Computed values

Calculations on TaNbZr2Ti4As4 in Amm2 with r²SCAN yield an average volume per atom of 17 Å³ per atom.
Calculations on Rh3Zn2Sb in P-3m1 (-0.8% uniaxial strain along [11-20]) with PBEsol yield an average volume per atom of 14 Å³ per atom.
Calculations on RuV5Si2 in P-4m2, #115 with PET-OMat-S (machine-learned potential) yield an average volume per atom of 13 Å³ per atom.
Calculations on SnIn4Se7 in P-3m1 with r2SCAN+rVV10 yield an average volume per atom of 26 Å³ per atom.
With r2SCAN+SOC, we obtain for TiZrW2C4 in P2/m an average volume per atom of 11 Å³ per atom.
With PBEsol, we obtain for CaOsPtSi2 in I-4m2 an average volume per atom of 17 Å³ per atom.
Calculations on Zr3PtS6Se2 in R-3m, #166 with r²SCAN yield an average volume per atom of 23 Å³ per atom.
As measured, unstrained W (Im-3m) has a volume of 15.85 Å³/atom (diffraction). With PET-OMat-S (machine-learned potential), we obtain for α-W (-1.5% uniaxial strain along [111]) an average volume per atom of 16 Å³ per atom.
With PET-OMat-S (machine-learned potential), we obtain for BAl3N2As2 in Cmm2, #35 an average volume per atom of 14 Å³ per atom.
Experimentally, In2CuO4 (I4/mmm) has a volume of 13.51 Å³/atom (diffraction). With PET-OMat-S (machine-learned potential), we obtain for In2CuO4 in I4/mmm an average volume per atom of 12 Å³ per atom.
As measured, BiO2 (P21/m) has a volume of 23.80 Å³/atom (298 K, diffraction). With PBEsol, we obtain for BiO2 in Fm-3m an average volume per atom of 13 Å³ per atom.
Calculations on W2NbTa in Pmmm, #47 with SevenNet-0 (machine-learned potential) yield an average volume per atom of 17 Å³ per atom.
Calculations on Ag6TaNbS8 in P-4m2 with r²SCAN yield an average volume per atom of 28 Å³ per atom.
Calculations on Mn4TaTi3 in C2/m, #12 with PBEsol yield an average volume per atom of 13 Å³ per atom.
Calculations on Ag2TcFCl5 in I4mm with PBEsol yield an average volume per atom of 23 Å³ per atom.
Calculations on CuAg in P4/mmm, #123 (+1% uniaxial strain along [100]) with EAM (force field) yield an average volume per atom of 15 Å³ per atom.
Calculations on Pt4YBa in F-43m, #216 with r²SCAN yield an average volume per atom of 20 Å³ per atom.
In the lab, AlSb (F-43m) shows a volume of 28.86 Å³/atom (diffraction). With PET-OMat-S (machine-learned potential), we obtain for rock-salt AlSb in Fm-3m an average volume per atom of 24 Å³ per atom.
Calculations on ZrS2 in R-3m with r2SCAN+D3(BJ) yield an average volume per atom of 23 Å³ per atom.
Calculations on Ni2Co4WMo in Cmmm, #65 (-2.4% biaxial strain in the (010) plane) with PBEsol yield an average volume per atom of 11 Å³ per atom.
With PBEsol, we obtain for Zr4Ti3Al5V4 in I4mm an average volume per atom of 17 Å³ per atom.
As measured, C4H8N2S2 (C2/c) at ambient pressure has a volume of 9.57 Å³/atom (273 K, diffraction). With rVV10, we obtain for C4H8N2S2 in C2/c, #15 (at 6 GPa) an average volume per atom of 8 Å³ per atom.
With PBEsol, we obtain for Zn3Cr4Hf in P4/mmm, #123 (remark: not the ground state) an average volume per atom of 14 Å³ per atom.
Calculations on SnHfS2Te2 in Imma, #74 with r²SCAN yield an average volume per atom of 28 Å³ per atom.